First-principles data

Calculations on MgSc2Fe [P4/mmm] (+2% biaxial strain in the (001) plane, other dimensions held) with SevenNet-0 (machine-learned potential) yield a strain-induced change in total energy of 9.000 meV/atom and an average in-plane stress (tensile positive) of 3.544 GPa.

Calculations on CrMoN2 [P4/mmm] with MGGAC yield a magnetization M of 0.76 μB per atom.

Calculations on Al2Ti2O7 [C2/c] (at 3 GPa) with r²SCAN yield a unit-cell parameter a of 6.592 Å, a unit cell dimension b of 7.933 Å, a lattice parameter c of 10.16 Å, a mass density of 3.442 g cm⁻³, an avg. NN distance r_NN of 1.779 Å and a distance from oxygen to the closest atom in its first coordination shell of 1.747 Å.

With PBEsol, we obtain for Pb3Zn3SeTe5 [P2/m] a calculated energy band gap of 0.00 eV.

With evGW@r2SCAN, we obtain for Ti5Pt3Ni2Ge5 [C2] (at 15 GPa) a calculated energy band gap of 1.05 eV.

With MACE-MPA-0 (machine-learned potential), we obtain for La2Sb4O8BrCl [I4/mmm] a formation enthalpy of -2.10 eV atom⁻¹.

Calculations on SrLaAgS2Se [Cmcm] with evGW@r2SCAN yield a calculated smallest direct gap of 3.447 eV.

Calculations on Nb6MoPd [I4/mmm] (-1% biaxial strain in the (110) plane) with PBEsol yield a density of states within about 0.2 eV of the Fermi energy of 0.771 states/eV per atom, a strain-induced change in total energy of 3.128 meV/atom and an average in-plane stress (tensile positive) of -2.709 GPa.

Calculations on BaIn4Sb2 [C2/m] (+2.25% shear strain between [001] and [010]) with PBEsol yield an avg. NN distance r_NN of 2.977 Å, a distance from barium to the closest atom in its first coordination shell of 3.548 Å and a longest Ba bond length in the first coordination shell of 4.217 Å.

Measurements on CdTe (P63mc) find a band gap of 1.47 eV (film, UV-Vis absorption). With GLLB-SC, we obtain for hexagonal cadmium telluride (-0.8% biaxial strain in the (10-10) plane) a calculated smallest direct gap of 1.389 eV.

Calculations on Mg7Tl [P-6m2] with r²SCAN yield a formation enthalpy of -0.01 eV atom⁻¹.

Calculations on Ti4Co2LiIn4 [P2/m] with BEEF-vdW yield a calculated energy band gap of 0.00 eV.

With SevenNet-0 (machine-learned potential), we obtain for ZnIn4P4Se [R3m] a volume of 26.0 Å³/atom.

With PBEsol, we obtain for TiMo4Cu [F-43m] a density of states within about 0.2 eV of the Fermi energy of 1.246 states/eV per atom, a Voigt–Reuss–Hill shear modulus of 61.92 GPa, a polycrystalline Young's modulus (Hill) of 168.0 GPa, an elastic modulus C11 of 249.3 GPa, an elastic modulus C12 of 168.7 GPa and an elastic modulus C44 of 82.56 GPa.

Calculations on Ga2Al4As5P [P3m1] with PBEsol yield a strong-absorption onset (α = 10 μm⁻¹) of 2.466 eV, a reflectivity at 589 nm of 35.14 %, a refractive index at a wavelength of 589 nm of 3.901, a k at 589 nm of 0.198, a refractive index at a wavelength of 193 nm of 1.101 and a k at 193 nm of 2.620.

With SevenNet-l3i5 (machine-learned potential), we obtain for dicobalt nitride [Pnnm] a formation enthalpy of 0.01 eV atom⁻¹.

Measurements on FePt3 (Pm-3m) find a volume of 14.42 Å³/atom (diffraction). Calculations on FePt3 [R-3m] with MACE-MPA-0 (machine-learned potential) yield a volume of 14.9 Å³/atom.

With EAM (force field), we obtain for Co2Pt4AuNi [P4mm] an elastic modulus C44 of 67.18 GPa, a Poisson's ratio ν_H in the Hill approximation of 0.390, a polycrystalline longitudinal sound velocity of 4.017 km/s, a polycrystalline shear wave velocity of 1.704 km/s and a Debye temperature from elastic wave velocities of 240.3 K.

Calculations on Ni2CoAl3 [P4/mmm] with PBEsol yield a formation enthalpy of -0.66 eV atom⁻¹.

Experimentally, SrIn2O4 (Pnma) has a volume of 13.10 Å³/atom (diffraction). With PBEsol+D3(BJ), we obtain for strontium indate [I4/mmm] a volume of 13.6 Å³/atom.

With AM05, we obtain for FePt4Zn [P4/mmm] a magnetization M of 0.60 μB per atom.

With SOGGA, we obtain for Mn3PtPdNi7 [Pmmm] (at 1.5 GPa) a magnetization M of 1.16 μB per atom.

Calculations on RuPtAgAl [F-43m] with LAK yield a calculated energy band gap of 0.00 eV.

Calculations on hcp copper [P6_3/mmc] (+1.5% biaxial strain in the (0001) plane) with GFN1-xTB (tight binding) yield a frequency of the lowest Γ-point optical mode (negative values denote imaginary frequencies) of 70.68 cm^-1.

Calculations on C12H14Cl4N4O2Pt [P-1] (at 4.5 GPa) with GLLB-SC (remark: doubtful) yield a hole effective mass m_h* harmonically averaged over directions of 4.570 mₑ.

Calculations on BeCdSiO4 [I-4] with r²SCAN yield an electron effective mass m* of 0.43 mₑ.

Calculations on AgCuNiO2 [Pnma] with PBE+U yield a unit-cell parameter a of 7.809 Å, a unit cell dimension b of 2.984 Å and a lattice parameter c of 11.02 Å.

With r²SCAN, we obtain for TaCo3Si5 [I-4m2] a volume of 13.4 Å³/atom.

With HSE06, we obtain for Zr4Pt4SnGeSi2 [Pm] (-2.4% uniaxial strain along [001]) a unit-cell parameter a of 7.572 Å, a unit cell dimension b of 4.399 Å, a lattice parameter c of 7.384 Å, a mass density of 9.921 g cm⁻³, an avg. NN distance r_NN of 2.605 Å and a distance from germanium to the closest atom in its first coordination shell of 2.658 Å.

With HSE12s, we obtain for RbSc2TlSe4 [P-6m2] (on the lattice of RbY2TlSe4) (remark: doubtful) an electron effective mass m* of 1.43 mₑ.

With PBEsol, we obtain for Cd2WNbN4 [P-6m2] (at 5 GPa) a reflectivity at 589 nm of 34.41 %, a refractive index at a wavelength of 589 nm of 3.418, a k at 589 nm of 1.151, a refractive index at a wavelength of 193 nm of 2.460 and a k at 193 nm of 2.487.

Calculations on Fe3Al2Si [P-3m1] (+2% biaxial strain in the (0001) plane) with PBEsol (remark: doubtful) yield a strain-induced change in total energy of 12.63 meV/atom.